DFT results

Measurements on Al (Fm-3m) find a volume of 16.60 Å³/atom (diffraction). With DFT (PBE), we obtain for Al a volume per atom of 16 Å^3/atom.
Calculations on ZrW2N3 in Cmc21 with DFT (r2SCAN) yield a volume per atom of 11 Å^3/atom.
Calculations on GeSc2Te4 in I-4m2 with DFT (PBEsol) yield a volume per atom of 29 Å^3/atom.
With DFT (PBE), we obtain for Ga2NAs in P3m1 a volume per atom of 17 Å^3/atom.
Calculations on BaZrAl4Si3Ge in Pm with vdW-DF-C09 yield a volume per atom of 21 Å^3/atom.
With GFN1-xTB (tight binding), we obtain for AlGa3P2As2 in Cm a volume per atom of 23 Å^3/atom.
With DFT (PBEsol), we obtain for SnSi2GeO8 in C2 a volume per atom of 15 Å^3/atom.
With DFT (LDA), we obtain for MgZnO2 in R-3m a volume per atom of 9 Å^3/atom.
Calculations on ScVC2 in R-3m with PET-MAD-S 1.6 (machine-learned potential) yield a volume per atom of 10 Å^3/atom.
Measurements on CuI (F-43m) find a volume of 29.08 Å³/atom (diffraction). Calculations on gamma-CuI with GFN1-xTB (tight binding) yield a volume per atom of 30 Å^3/atom.
Calculations on Nb4TaC5 in Amm2 with DFT (PBE) yield a volume per atom of 12 Å^3/atom.
Calculations on Sr2Pt3O8 in R-3m with SevenNet-0 (machine-learned potential) yield a volume per atom of 15 Å^3/atom.
With PBE+D3, we obtain for Ga3AlO6 in R3 a volume per atom of 10 Å^3/atom.
Measurements on SnSe2 (P-3m1) find a volume of 25.74 Å³/atom (diffraction). With r²SCAN+rVV10, we obtain for 1T-SnSe2 in P-3m1 a volume per atom of 26 Å^3/atom.
Calculations on Sc3Al2InN6 in Cm with DFT (PBEsol) yield a volume per atom of 11 Å^3/atom.
Experiment gives TiAl2 (Cmmm) a volume of 16.09 Å³/atom (diffraction). Calculations on TiAl2 in Cmmm with EAM (force field) yield a volume per atom of 17 Å^3/atom.
With DFT (PBE), we obtain for Co2Pd2N in P4/mmm a volume per atom of 12 Å^3/atom.
With PBEsol+D3, we obtain for Zn4S3O in P-43m a volume per atom of 17 Å^3/atom.
Calculations on MgSnSSe in R3m with PET-OMAD-S (machine-learned potential) yield a volume per atom of 22 Å^3/atom.
Calculations on CuSn4 in Ccce with DFT (PBE) yield a volume per atom of 25 Å^3/atom.
Calculations on Si4Sn3Ge in P-43m with PET-OMat-S (machine-learned potential) yield a volume per atom of 26 Å^3/atom.
As measured, CaZn2P2 (P-3m1) has a volume of 19.31 Å³/atom (diffraction). With DFT (PBEsol), we obtain for CaZn2P2 in C2/m a volume per atom of 18 Å^3/atom.
Calculations on BaSrZrRuO6 in F-43m with revPBE yield a volume per atom of 14 Å^3/atom.
With PET-MAD-S 1.6 (machine-learned potential), we obtain for TiIrSi2 in Pmn21 a volume per atom of 14 Å^3/atom.
Experimentally, BNbO4 (I41/amd) has a volume of 8.81 Å³/atom (diffraction). Calculations on BNbO4 in I41/amd with MACE-MPA-0 (machine-learned potential) yield a volume per atom of 9 Å^3/atom.
Calculations on CaGa in Cmcm with DFT (PBEsol) yield a volume per atom of 25 Å^3/atom.
With DFT (r2SCAN), we obtain for Pb2ZrTiO6 in Amm2 a volume per atom of 14 Å^3/atom.
With PBE+D3, we obtain for Zn2TeSe in C2 a volume per atom of 26 Å^3/atom.
When HfO2 (P21/c) is measured, the volume is 11.53 Å³/atom (diffraction). Calculations on rutile HfO2 in P42/mnm with DFT (PBEsol) yield a volume per atom of 13 Å^3/atom.
Experimentally, Cu2SnS3 (Cc) has a volume of 20.06 Å³/atom (293 K, diffraction). Calculations on mohite (Cu2SnS3) with DFT (PBEsol) yield a volume per atom of 20 Å^3/atom.
Calculations on Ca2ZrTiO6 in I4/m with rigid-ion Morse (force field) yield a volume per atom of 12 Å^3/atom.
Calculations on HfFeSe in F-43m with DFT (PBE) yield a volume per atom of 16 Å^3/atom.